Calculated properties

Within r2SCAN+rVV10, Au4Cr in I4/m, no. 87 is found to have a cell volume per atom of 16.8 Å^3/atom.

Within DFT-r2SCAN, Al2C2V3W in P3m1, no. 156 is found to have a ρ of 7.06 g cm⁻³, an E_compound − E_competing phases of 45 meV/atom, a crystal binding energy relative to isolated atoms of 6.01 eV atom⁻¹ and a D(E_F) of 0.53 per eV per atom.

an α-MoSi2(103) slab in I4/mmm, no. 139 was studied in r2SCAN+rVV10, where its WF equals 4.65 eV. In the lab, MoSi2 (I4/mmm) shows a work function of 4.73 eV.

AsCsTe2 in P2_1/c, no. 14 was studied in r2SCAN+rVV10, where its ΔH_f equals -0.56 eV atom⁻¹.

defect chalcopyrite Ga2HgS4 was studied in r2SCAN+rVV10, where its ρ equals 4.97 g cm⁻³, its E_compound − E_competing phases equals -26 meV/atom and its crystal binding energy relative to isolated atoms equals 3.41 eV atom⁻¹. As measured, it has a density of 5 g/cm³ (defect chalcopyrite).

Within an estimate of Ce³⁺'s light (r2SCAN+U ΔSCF and a learned potential's force constants, scaled to measurement), GaLaO5Sr2 in Fmmm, no. 69 is found to have an estimated Ce³⁺ 5d→4f emission energy of 2.19 eV.

The (100) surface of Zr2Ta3Si4 in P21/c was studied in RPBE, where its RPBE E_ads(H2, molecular) equals -0.14 eV.

The (114) surface of Co3Ga2Ge2 in Immm was studied in r2SCAN+rVV10, where its specific surface energy equals 1.50 J/m².

Within RPA on RPBE's orbitals, for r2SCAN's lowest face, AlCNSi in P3m1, no. 156 is found to have a surface energy γ (RPA) of 2.72 J/m².

Ba8Sr8Ca7MgMo8O48 in F-43m was studied in DFT-HSE06, where its calculated electronic band gap equals 3.41 eV.

a H2NaP(010) slab in C2/c, no. 15 was studied in r2SCAN+rVV10, where its valence band maximum below the vacuum level equals 4.45 eV.

Within DFT-r2SCAN, B2LuRh3 in P6/mmm, no. 191 is found to have a bulk modulus of 232 GPa.

The (101) surface of ZnGa2S4 in P-42m was studied in DFT-r2SCAN, where its specific surface energy equals 0.60 J/m².

Ca2Ir2Zn in Immm was studied in DFT-PBEsol, where its ΔH_f equals -0.38 eV atom⁻¹.

Within r2SCAN, with a whole hole, O5SiZn2 in Imm2, no. 44 (element: O, hole: whole) is found to have a first inflection point of the O K-edge with a full core hole of 532.1 eV, a full-core-hole first-peak position in O 1s XAS of 532.5 eV, an O K-edge XANES first-peak cross section (full core hole) of 0.684 Mb and a position of the oxygen K-edge absorption maximum in the full core-hole (FCH) approximation of 534.6 eV.

Na2Mg(SO3)2·2H2O in P-1 was studied in r2SCAN+rVV10, where its ρ equals 2.35 g cm⁻³, its E_compound − E_competing phases equals 55 meV/atom and its crystal binding energy relative to isolated atoms equals 4.15 eV atom⁻¹.

As3Bi4Te in Pm, no. 6 was studied in r2SCAN+rVV10, where its net magnetic moment μ equals 0.00 Bohr magnetons per atom.

Within r2SCAN+rVV10, NiAs-type VP in P63/mmc (no spin) is found to have a cell volume per atom of 13.2 Å^3/atom. In experiments on VP (P63/mmc), the volume is 13.62 Å³/atom (diffraction).

Hf3NZn in Cmcm, no. 63 was studied in DFT-HSE06, where its calculated electronic band gap equals 0.00 eV.

Ca3AsN in Pnma was studied in r2SCANh, where its net magnetic moment μ equals 0.00 Bohr magnetons per atom.

Within BEEF-vdW, on RPBE's structures, an AuIn2Ni(10-10) slab in P-3m1, no. 164 is found to have a H adsorption energy (BEEF-vdW) of 0.01 eV, an O adsorption energy (BEEF-vdW) of 0.77 eV and a ΔE_H* − ΔE_O* from BEEF-vdW of -0.76 eV.

Within r2SCAN+rVV10, the (110) surface of In7TaSe20 in P1 is found to have a specific surface energy of 0.18 J/m².

Substitutional Na on the Sr site in Ge2Se7Sr3 in P2_1/c, no. 14 was studied in r2SCAN+rVV10, against HSE06's band edges, where its min(E_T − E_V, E_C − E_T) for the deepest defect level equals 0.62 eV, its donor transition level below the conduction band minimum equals 2.06 eV and its acceptor ionization energy equals 0.62 eV.

Bi2SnTe4 in R-3m, no. 166 was studied in DFT-HSE06, where its calculated min. direct gap equals 0.80 eV and its calculated E_g (with SOC) equals 0.00 eV.